LAK predicts that SnSi2 (space group I-4m2) has a calculated band gap of 0.74 eV. PBE+D3 predicts that tetragonal Li2PbGa (space group P4/mmm) (remark: doubtful: the k-mesh, or the interpolation on it, may be too coarse) has a density of states within about 0.2 eV of the Fermi level of 0.291 states/eV per atom and a mean Fermi velocity of 9.610 10⁵ m/s. GGA-PBEsol predicts that trigonal ScLuO3 (space group P3m1) (at 10 GPa) has a lattice constant a of 3.413 Å, a lattice constant c of 5.423 Å, a density of 8.131 g/cm³, a mean distance to the nearest neighbour of 2.110 Å and a mean distance from the Lu site to its 7 nearest neighbours of 2.228 Å. RPBE gives a sheet of CdF2 (+3.2% uniaxial strain along a shortest lattice vector, other dimensions held) an electron effective mass of 0.58 electron masses. PET-OMat-S (machine-learned potential) predicts that rhombohedral AgBiSe2 (+1.6% biaxial strain in the (10-10) plane, other dimensions held) has an energy relative to the unstrained cell of 4.451 meV/atom and a mean in-plane stress, positive in tension of 1.714 GPa. RPBE gives B2 GaNi a volume of 12.8 Å³ per atom. As measured, it has a volume of 12.09 Å³/atom (diffraction). GGA-PBE predicts that orthorhombic Sr2HfTiO6 (space group Pmm2) has an electron effective mass of 1.53 electron masses. r²SCAN gives Ag3CuBr4 (space group R-3m) an electron effective mass of 0.21 electron masses.